Compound & Space group & System & Theory & Remark & Result & measured \\
\hline
W3ReS5Se3 & P3m1 & - & optB88-vdW & - & formation energy per atom -0.8 eV atom⁻¹ & - \\
half-Heusler LuAuSn & - & - & r2SCAN & without LO-TO splitting & ω_max(Γ) 142 cm⁻¹ & - \\
YSc₄N₅ & C2/m, no. 12 & under biaxial strain of -1.5% in the (010) plane & PET-OMAD-S (machine-learned potential) & - & E_strain 7.460 meV/atom; ⟨σ_∥⟩ (tension positive) -6.853 GPa & - \\
trigonal Cs₃Sb₂Cl₉ & P321, no. 150 & under biaxial strain of -2.25% in the (112̄0) plane & PBE & - & electron effective mass m* 1.01 m_0 & - \\
fcc Sn & - & under uniaxial strain of -1.2% in the [111] direction & PET-MAD-S 1.6 (machine-learned potential) & - & volume per atom 27 Å³/atom & unstrained Sn (I41/amd): volume 27.06 Å³/atom (298 K, diffraction) \\
Ca2FeNbO6 & P4/mmm & - & PBE & - & formation energy per atom -2.5 eV atom⁻¹ & - \\
NaAg₃Cr₂O₆ & Pc, no. 7 & - & r2SCAN & - & net magnetization 0.3 μ_B/atom & - \\
Sr₂ZrSnO₆ & Pmm2, no. 25 & - & rigid-ion Morse (force field) & doubtful & volume per atom 14 Å³/atom & - \\